Simulation summary

Compound & Symmetry & Case & Functional & Remark & Result & experimental value \\
\hline
TaTiCN & R3m, no. 160 & (11$\bar{2}$0) facet, 6.1 Å film & PBEsol & - & calculated band-gap energy 0.00 eV & - \\
cadmium oxide (CdO) & F$\bar{4}$3m, no. 216 & - & vdW-DF & doubtful & Hill shear modulus 17.12 GPa; Young's modulus E in the Hill approximation 48.18 GPa; elastic tensor component C$_{11}$ 96.75 GPa; elastic tensor component C$_{12}$ 81.56 GPa; elastic tensor component C$_{44}$ 29.22 GPa; ν$_{VRH}$ 0.407 & - \\
Ti$_{3}$ZrGe$_{4}$Si$_{4}$ & C222, no. 21 & - & PET-OMat-S (machine-learned potential) & - & E$_{f}$ -0.47 eV/atom & - \\
bismuth indium selenide (BiInSe$_{3}$) & R3m, no. 160 & free-standing 2D crystal, 2 layers & PBE+D3(BJ) & - & cleavage energy E$_{cl}$ 0.40 J/m^2 & - \\
Mg2ClBr3 & P2/m & sheet, 1 layer & PBE+D3 & - & ionization potential (IP) 7.32 eV & - \\
In$_{5}$N$_{2}$P$_{3}$ & R3m, no. 160 & - & MACE-MPA-0 (machine-learned potential) & without LO-TO splitting & highest optical phonon frequency at Γ 505 1/cm & - \\
intermetallic HfZr$_{3}$Au$_{6}$In$_{6}$ & I$\bar{4}$2m, no. 121 & - & PBE & - & volume per atom 20.5 A^3/atom & - \\
intermetallic AgCu$_{2}$ & P$\bar{3}$m1, no. 164 & - & SCAN & doubtful & D(E) averaged from about 0.4 eV below to about 0.4 eV above E$_{F}$ 0.286 states/eV per atom & - \\
lanthanum yttrium oxide (LaYO$_{3}$) & R32, no. 155 & neutral O vacancy (V$_{O}$) (site 1 of 2), 40-atom cell, from the pure elements & AM05 & doubtful: it includes the strain energy of another functional's geometry & formation energy 6.72 eV & - \\
yttrium niobate (YNbO$_{4}$) & P2/c, no. 13 & (001) facet, 5.3 Å film & PBE & - & electron affinity 3.22 eV & - \\
bismuth telluride (Bi$_{2}$Te$_{3}$) & R$\bar{3}$m, no. 166 & free-standing 2D crystal, 1 layer & LDA & - & cleavage energy E$_{cl}$ 0.30 J/m^2 & - \\
rock-salt SrTe & Fm-3m & (110) surface, 7.0 Å film & PBE & doubtful: it includes the strain energy of another functional's geometry & surface energy 0.61 J/m^2 & - \\
FeB-type zirconium monosilicide & - & - & r²SCAN & - & D(E) averaged from about 0.4 eV below to about 0.4 eV above E$_{F}$ 0.279 states/eV per atom & - \\
iron(III) tantalate (FeTaO$_{4}$) & P2$_{1}$/c, no. 14 & - & MACE-MPA-0 (machine-learned potential) & not the ground state & lowest zone-center optical phonon frequency (negative if imaginary) 67.38 1/cm & - \\
B1 magnesium oxide & - & (001) facet, 12.5 Å film & LDA & - & mean nearest-neighbour (NN) spacing 2.076 angstrom; film thickness measured between the outermost atomic centers 10.46 angstrom; smallest interatomic separation 2.067 angstrom & - \\
intermetallic Zn$_{3}$Ag & Imm2, no. 44 & - & PBEsol & - & crystal density 8.642 g/cm3; mean nearest-neighbour (NN) spacing 2.695 angstrom; a 2.798 angstrom; lattice constant b 8.712 angstrom; lattice parameter c 4.793 angstrom; Zn–neighbour distance averaged over the 12 closest atoms 2.744 angstrom & - \\
Ga2Al3Sb5 & Cm & - & PBE & - & calculated max. energy gap near E$_{F}$ 0.343 eV; calculated HOMO-LUMO energy gap ΔE$_{HL}$ 0.343 eV & - \\
La2MgIn9 & P-3m1 & - & PBE & - & E$_{f}$ -0.32 eV/atom & - \\
2H-WS2 & P63/mmc & sheet, 2 layers & LDA & - & electron affinity 4.20 eV & WS2 (R3m): electron affinity 3.62 eV (film, 1 layer, inverse photoemission with UPS) \\
NaCl-type tin selenide & - & - & MACE-MPA-0 (machine-learned potential) & - & volume per atom 27.6 A^3/atom & volume 27.27 Å³/atom (diffraction) \\
Pd$_{2}$GeSi & P2$_{1}$/m, no. 11 & (010) facet, 7.0 Å film & PBEsol & - & surface energy 1.46 J/m^2 & - \\
ilmenite-type lithium metaarsenate & - & (11$\bar{2}$0) facet, 9.6 Å film & HSE06@PBE & - & electron affinity 4.04 eV & - \\
magnesium cadmium sulfide (MgCdS$_{2}$) & P4/mmm, no. 123 & substitutional P on the S site (P$_{S}$) (next to 2 Cd and 4 Mg), 1 in 16 & WC & doubtful: it includes the strain energy of another functional's geometry & energy of substitution 2.78 eV & - \\
yttrium scandium nitride (Y$_{2}$Sc$_{3}$N$_{5}$) & I4/mmm, no. 139 & (110) facet, 9.3 Å film & PW91 & - & ionization potential (IP) 2.93 eV & - \\